DFT results

Ti₂GaAl₃ in R3̄m, No. 166, lattice fixed to that of Hf₂GaAl₃ by AM05 → calculated band gap E_g 0.00 eV
MgLaNi2In2 in P-3m1 by MACE-MPA-0 (machine-learned potential) → bulk elastic modulus 64 GPa
Mn₄GaAlN₂ in P6̄m2, No. 187 by PET-OMat-S (machine-learned potential) → bulk elastic modulus 151 GPa
LaZnSbS in R3̄m, No. 166 by EV93 → calculated band gap E_g 0.00 eV
CuNiO₂ in C2/m, No. 12, parallel spins by BEEF-vdW → density of states within about 0.4 eV of the Fermi energy 0.317 states/eV per atom, spin polarisation of the electronic states near the Fermi level 58.01 %, largest local magnetic moment (spin contribution) 1.263 Bohr magnetons
Hf₂BAs in Cmcm, No. 63 by DFT (PBEsol) → atomic volume 15.7 Å³ per atom
Au2Mo2O7 in P-1, on the lattice of Ag2Mo2O7 by DFT (PBEsol) → bulk elastic modulus 52 GPa
Ca₂MnZnO₂SeS in P3m1, No. 156 by r2SCAN meta-GGA → atomic volume 18.5 Å³ per atom
Fe₄CoSn₄ in I4/m, No. 87 by MACE-MPA-0 (machine-learned potential) → lowest optical phonon frequency at Γ (imaginary shown as negative) 62.33 cm-1
W₃ReO₁₂ in I4mm, No. 107 by SevenNet-l3i5 (machine-learned potential) (remark: doubtful) → G_H 114.7 GPa, VRH-averaged elastic modulus E 295.1 GPa, single-crystal elastic constant C11 601.9 GPa, single-crystal elastic constant C12 43.73 GPa, single-crystal elastic constant C13 44.24 GPa, single-crystal elastic constant C33 599.7 GPa
C14H8S2 in P21/c by HSE12 → calculated lowest direct bandgap 3.648 eV [experimental value: optical gap = 3.25 eV (powder, absorption edge in diffuse reflectance)]
GdSc₂ZnN in P4/mmm, No. 123 by HSE06 hybrid DFT → density of states within about 0.2 eV of the Fermi energy 0.458 states/eV per atom, spin polarisation of the electronic states near the Fermi level -33.20 %, largest local magnetic moment (spin contribution) 7.033 Bohr magnetons
PbTe₂ in I4/mcm, No. 140 by DFT (PBEsol) → single-crystal elastic constant C33 53.46 GPa, single-crystal elastic constant C44 23.95 GPa, ν_VRH 0.325, longitudinal sound velocity v_l (polycrystalline) 2.921 km s⁻¹, polycrystalline shear wave velocity 1.487 km s⁻¹, Debye temperature from elastic constants 156.1 K
SnPb₄Se₅ in R3̄m, No. 166, +1.2% uniaxial deformation along [11̄00] by r2SCAN meta-GGA → atomic volume 29.2 Å³ per atom
Zr2Nb2B3 in C2/m by HSE06 hybrid DFT → calculated band gap E_g 0.00 eV
Rb₂PdS₂ in Cmc2₁, No. 36 by PET-OMat-S (machine-learned potential) → bulk elastic modulus 30 GPa
In₃AlP₂Sb₂ in P3m1, No. 156, biaxially strained by +1% in the (101̄0) plane by mTASK (remark: doubtful: so small a gap may close between the k-points) → median energy of optical excitations 4.440 eV
Co₂NiAl in Fm3̄m, No. 225, +0.8% uniaxial deformation along [111] by SCAN (remark: doubtful) → atomic volume 11.0 Å³ per atom
Ba₂LiAg₃Al₄ in P4̄m2, No. 115, lattice fixed to that of Ba₂LiAg₃Sn₄ by DFT (PBEsol) → density of states within about 0.2 eV of the Fermi energy 0.797 states/eV per atom
MoSeTe in C2/m, No. 12 by rVV10 → lowest optical phonon frequency at Γ (imaginary shown as negative) -183.0 cm-1
TiS₂Br₂ in C2/m, No. 12, lattice fixed to that of ZrS₂Br₂ by rev-vdW-DF2 → calculated band gap E_g 0.85 eV
NbAg₃ in Fm3̄m, No. 225 by r2SCAN meta-GGA → atomic volume 17.3 Å³ per atom
InGa₃As₃Bi in R3m, No. 160 by WC → density of states within about 0.2 eV of the Fermi energy 0.158 states/eV per atom
CsInSe in P4/nmm by optB88-vdW → ΔE_f -0.87 eV per atom
SnBiSe₃ in R3̄, No. 148, biaxially strained by +1.6% in the (0001) plane by rev-vdW-DF2 → atomic volume 29.8 Å³ per atom
In₄GeO₄ in Cmc2₁, No. 36 by DFT (PBEsol) → conduction-band effective mass 0.11 m0
Cs₂YBiS₄ in P2/m, No. 10 by mBJ → directional harmonic mean hole mass ⟨1/m_h*⟩⁻¹ 0.631 m0
BaBiCuS₃ in Cmcm, No. 63 by MACE-MPA-0 (machine-learned potential) → ΔE_f -0.93 eV per atom
Sc₅In₄Ge in P4/mmm, No. 123 by DFT (PBEsol) → calculated band gap E_g 0.00 eV
LuIn₃ in Pm3̄m, No. 221 by r2SCAN meta-GGA → bulk elastic modulus 62 GPa
Ge5Si10C in P3m1, +2% biaxial strain in the (0001) plane, other dimensions held by PET-OMAD-S (machine-learned potential) → strain energy per atom 9.813 meV atom⁻¹, mean biaxial stress (tension positive) 3.801 GPa
AgAlS₂ in Pna2₁, No. 33, +3% uniaxial deformation along [001] by HSE06 hybrid DFT → calculated lowest direct bandgap 3.170 eV, strain energy per atom 5.259 meV atom⁻¹, tension-positive uniaxial stress 2.672 GPa [experimental value: unstrained AgAlS2 (chalcopyrite, I-42d): band gap = 3.13 eV]